First-principles data

| compound | space group | system | theory | remark | result | observed |
|---|---|---|---|---|---|---|
| CaAl₃ | Fm3̄m, #225 | using the CaMg₃ cell parameters | MS-B86bl | doubtful | N(E) within ~0.2 eV of EF 0.702 states/eV per atom; avg. Fermi velocity vF 7.631 10⁵ m/s | - |
| Al₅N₃As₂ | R3m, #160 | - | r²SCAN | doubtful: this method may have relaxed the cell to another structure than the given one | mean atomic volume 14.7 Å³/atom | - |
| As₂OSe₂ | C2/m, #12 | - | MACE-MPA-0+D3(BJ) (machine-learned potential) | - | formation energy -0.42 eV/atom | - |
| zinc-blende BP | F-43m | -2.4% uniaxial strain along [001] | PET-MAD-S 1.6 (machine-learned potential) | - | mean atomic volume 11.5 Å³/atom | unstrained BP (F-43m): volume = 11.77 Å³/atom (diffraction) |
| LaYO₄ | P1, #1 | - | HSE | - | max. Γ phonon freq. (computed cell) 911.6 1/cm; alloy formation enthalpy from the Amm2 parent compounds LaO₂ and YO₂ 12.41 meV atom⁻¹ | - |
| ordered In₀.₂₅Al₀.₇₅N | Amm2, #38 | - | r2SCAN+D3(BJ) | - | calculated minimum direct band gap 2.444 eV | - |
| CaSF₆ | C2, #5 | - | HISS+SOC | - | calculated electronic band gap 7.66 eV | - |
| HgZn₂Te₃ | C222₁, #20 | - | DFT-LDA | - | hole effective mass (harmonic mean over directions) 0.103 m_0 | - |
| Be3CdSeTe3 | R3m | - | GGA-PBEsol | - | formation energy -0.36 eV/atom | - |
| KRbAl2Te4 | P2/m | - | r²SCAN | - | formation energy -0.93 eV/atom | - |
| Sb₂CrO₂S₃ | I4/mmm, #139 | - | BEEF-vdW | - | magnetization M 0.34 Bohr magnetons per atom | - |
| In3AlSb3As | Pmm2 | - | r²SCAN | doubtful: the gap is so narrow that the bands may be inverted | hole effective mass (harmonic mean over directions) 0.061 m_0 | - |
| ZrNi₄Zn | F4̄3m, #216 | - | DFT-LDA | - | N(E) within ~0.2 eV of EF 0.578 states/eV per atom | - |
| AgMg2GaTe4 | I-42m | - | optPBE-vdW | - | formation energy -0.59 eV/atom | - |
| ordered YMo₀.₅W₀.₅O₄ | C2, #5 | - | HSE | - | formation energy -2.78 eV/atom | - |
| Hf₂SnS₆ | P3̄m1, #164 | at 1.5 GPa | HSE06+D3 | - | calculated minimum direct band gap 2.532 eV | - |
| ditantalum silicide | I4/mcm, #140 | - | TM | - | mean atomic volume 15.9 Å³/atom | - |
| Mg2CdO3 | P-3m1 | - | r²SCAN | - | mean atomic volume 10.5 Å³/atom | - |
| La₂PdCu | Fm3̄m, #225 | - | r²SCAN | - | mean atomic volume 24.6 Å³/atom | - |
| SrAg5Zn | I-4m2 | - | SCAN | doubtful: it includes the strain energy of another functional's geometry | formation energy -0.15 eV/atom | - |
| WZn₂Ga | P4/mmm, #123 | - | DFT-LDA | - | mean atomic volume 13.8 Å³/atom | - |
| Ga2SeTe2 | Imm2 | +3% biaxial strain in the (001) plane, other dimensions held | LC-ωPBE | - | calculated electronic band gap 6.32 eV | unstrained Ga2SeTe2 (defect zincblende with ordered vacancy planes, F-43m): band gap = 1.22 eV (optical transmission and reflectance) |
| BAl4As5 | I-4 | - | r²SCAN | - | mean atomic volume 20.8 Å³/atom | - |
| Cd₂Si | Fm3̄m, #225 | - | RPA@r2SCAN | - | formation energy 0.24 eV/atom | - |
| ScNbC₂ | R3̄m, #166 | - | GGA-PBEsol | without LO-TO splitting | highest optical phonon frequency at Γ 696 1/cm | - |
| In3AlAs4 | P3m1 | - | DFT-LDA | - | mean atomic volume 26.2 Å³/atom | - |
| nickel monoboride | P6₃/mmc, #194 | - | HSE | - | lowest ω_opt(Γ) (< 0 if imaginary) 178.7 1/cm | - |
| K₃ClBr₂ | P3̄m1, #164 | at 1.5 GPa | PET-MAD-S 1.6 (machine-learned potential) | - | mean atomic volume 31.8 Å³/atom | - |
| In₂Ga₂N₃As | Cm, #8 | - | r²SCAN | - | length of lattice vector a 13.41 Å; lattice constant b 3.435 Å; c-axis lattice parameter 6.243 Å; density 6.303 g/cm3; average nearest-neighbor distance ⟨dNN⟩ 2.086 Å; conventional unit-cell parameter β 117.1 ° | - |
| PbGe3 | C2/m | - | r²SCAN | - | N(E) within ~0.4 eV of EF 0.128 states/eV per atom; max. Γ phonon freq. (computed cell) 269.4 1/cm | - |
| BeCdSeTe | Pmm2, #25 | - | r²SCAN | - | max. Γ phonon freq. (computed cell) 458.5 1/cm; alloy formation enthalpy from the P4̄m2 parent compounds Be₂SeTe and Cd₂SeTe 66.91 meV atom⁻¹ | - |
| K₆O₂S | P3̄1m, #162 | - | GGA-PBEsol | - | calculated electronic band gap 0.92 eV | - |